Zr4FeNi (space group P4/mmm); PET-OMat-S (machine-learned potential); average volume per atom 18.4 Å3/atom
stannite CdCu2SiTe4 (space group #121); r2SCAN; average volume per atom 28.0 Å3/atom
ordered GeS0.8Te0.2 (space group #12); PBEsol; average volume per atom 20.4 Å3/atom
AlCuCoTa (space group #25); PET-OMat-S (machine-learned potential); average volume per atom 13.8 Å3/atom
AgCdTa (space group #129); PET-OMat-S (machine-learned potential); average volume per atom 18.8 Å3/atom
ordered GaP0.5Sb0.5 (space group #115); PBEsol; average volume per atom 24.1 Å3/atom
In5NAs4 (space group #44); PBEsol; average volume per atom 25.1 Å3/atom
Ni4CaO8 (space group #166), uniaxially strained by -1.5% along [0001]; HSE06; average volume per atom 11.7 Å3/atom
AuIrBa2N (space group #123); SevenNet-0 (machine-learned potential); average volume per atom 27.6 Å3/atom
InCuZr (space group #216); r2SCAN; average volume per atom 19.9 Å3/atom
quaternary Heusler MnCoNiSn (space group F-43m), -1% biaxial strain in the (001) plane; HISS; average volume per atom 14.0 Å3/atom
ZnCd2Te3 (space group #156), ε_biax = +0.5% in the (0001) plane; PBEsol; average volume per atom 32.2 Å3/atom
Ga2Ni9Ge (space group #164); HSE06 (remark: doubtful); average volume per atom 11.3 Å3/atom
KLiB2O4 (space group I-4); SevenNet-0 (machine-learned potential); average volume per atom 9.3 Å3/atom
RuNi2Nb2Ti (space group #139); PET-OMat-S (machine-learned potential); average volume per atom 14.6 Å3/atom
AlIn2BAs4 (space group #38); optB88-vdW; average volume per atom 23.7 Å3/atom
PbCoFeCr (space group #216); r2SCAN; average volume per atom 14.2 Å3/atom
GaAlIn2P2Sb2 (space group #8), ε_biax = -1.6% in the (010) plane; HSE06; average volume per atom 26.5 Å3/atom
NaS (space group P-6m2); PET-OMAD-S (machine-learned potential); average volume per atom 22.3 Å3/atom [expt.: NaS (R-3m): volume = 26.23 Å³/atom (diffraction)]
Sr2Ag8ZnHg (space group P-6m2); PBEsol; average volume per atom 21.0 Å3/atom
C15 CuBe2; PET-OMat-S (machine-learned potential); average volume per atom 8.9 Å3/atom
Sr2MgH6 (space group P-3m1); SCAN; average volume per atom 12.0 Å3/atom
PdNiMg2 (space group #225); r2SCAN; average volume per atom 14.7 Å3/atom
B1 magnesium selenide; LDA; average volume per atom 20.0 Å3/atom